N12 predicts that LaAu4In2 (space group I4/mmm) has an average volume per atom of 21 A^3/atom.

B1WC predicts that HfSn$_2$PtS$_8$ (space group P3m1, No. 156) ((0001) in-plane biaxial strain of +3.6%) has a strong-absorption onset (α = 10 μm⁻¹) of 2.247 eV, a reflectivity at 589 nm of 31.44 %, a n(589 nm) of 3.541, an imaginary refractive index (589 nm) of 0.196, a n(193 nm) of 2.526 and an imaginary refractive index (193 nm) of 1.865.

DFT (PBEsol) predicts that CaMg (space group Pnma, No. 62) has a calculated band gap of 0.0 eV.

r2SCAN meta-GGA gives Pb$_5$Sn$_2$S$_7$ (space group Immm, No. 71) a formation energy from the elements of -0.6 eV/atom.

DD-RSH-CAM gives Hg$_3$AsCl$_3$ (space group Pm, No. 6) a calculated band gap of 1.7 eV.

mBJ gives Ba$_2$ScNbO$_6$ (space group Amm2, No. 38) ((010) in-plane biaxial strain of -4.5%) a hole effective mass (harmonic mean over directions) of 0.942 m₀.

DFT (PBEsol) gives MnPt7 (space group Cmmm) a near-Fermi-level density of states (DOS, window half-width ≈ 0.2 eV) of 1.219 states/eV per atom, a spin polarization near the Fermi level of 21.74 %, a maximum site-projected spin moment of 3.619 μB, a magnetocrystalline anisotropy energy (MAE, easy axis positive) of 0.080 meV atom⁻¹ and a uniaxial magnetocrystalline anisotropy constant K$_u$ (positive for easy axis) of 0.867 MJ/m³.

rVV10 gives fluorine (space group R$\bar{3}$m, No. 166) (at 2 gigapascals) (remark: doubtful: two programs disagree under rVV10) a hole effective mass (harmonic mean over directions) of 2.925 m₀.

r2SCAN+rVV10 gives CoNiSi$_2$ (space group Pmc2$_1$, No. 26) a calculated band gap of 0.0 eV.

r2SCAN meta-GGA gives SrPbNb$_4$O$_{12}$ (space group P2/m, No. 10) a formation energy from the elements of -2.9 eV/atom.

In experiments on CuAlS2 (I-42d), the volume is 18.38 Å³/atom (diffraction). r2SCAN meta-GGA gives chalcopyrite copper aluminum sulfide (space group I$\bar{4}$2d, No. 122) an average volume per atom of 18 A^3/atom.

r2SCAN meta-GGA predicts that CaScAl6 (space group P4/mmm) (+1.5% biaxial strain in the (001) plane) has a near-Fermi-level density of states (DOS, window half-width ≈ 0.2 eV) of 0.329 states/eV per atom, a strain energy of 4.509 meV atom⁻¹ and a mean in-plane stress (negative in compression) of 2.606 GPa.

rVV10 gives C$_{10}$H$_4$F$_2$O$_2$S (space group Pnma, No. 62) (at 3 gigapascals) a hole effective mass (harmonic mean over directions) of 4.235 m₀.

r2SCAN meta-GGA gives MgCd$_2$HgSTe$_3$ (space group Pm, No. 6) an electron band mass of 0.08 m₀.

r2SCAN meta-GGA predicts that CuFeBr$_2$I$_2$ (space group P1, No. 1) ((010) in-plane biaxial strain of -2%) has an electron band mass of 4.76 m₀.

HSE03 gives Rh6PdPt (space group Cmmm) a near-Fermi-level density of states (DOS, window half-width ≈ 0.2 eV) of 1.128 states/eV per atom.

r2SCAN meta-GGA predicts that RbAgRuCl$_6$ (space group P312, No. 149) (remark: doubtful: the cells may be in different spin or electronic states, so their differences needn't come from the stated change) has a maximum site-projected spin moment of 1.325 μB.

B3PW91 predicts that In$_2$GaAlAs$_4$ (space group P3m1, No. 156) (using the In$_2$GaAlP$_4$ cell parameters) has a calculated lowest direct band-gap energy E$_{dir}$ of 1.418 eV.

DFT (PBEsol) gives VMnCoPt (space group Pmmm, No. 47) (remark: doubtful) a θ$_D$ from the mean sound velocity of 510.3 K.

SCAN gives ScZn$_3$AlO$_6$ (space group R3m, No. 160) (at 1.5 gigapascals) a hole effective mass (harmonic mean over directions) of 1.177 m₀.

HSE06+D3 predicts that C$_2$H$_{12}$Ga$_2$N$_2$ (space group P2$_1$/c, No. 14) has a calculated band gap of 6.1 eV.

HSE06 hybrid DFT predicts that ZnSbP (space group P3m1, No. 156) has a calculated band gap of 0.0 eV.

DFT (PBEsol) predicts that ScTaO4 (space group Cmmm) (-2% uniaxial strain along [010]) has a maximum first-shell Sc–neighbour separation r$_{max}$ of 2.095 Å and a strain averaged over the two transverse directions of 0.272 %.

PET-MAD-S 1.6 (machine-learned potential) predicts that Ga$_6$NP$_4$As (space group P3m1, No. 156) has a formation energy from the elements of -0.4 eV/atom.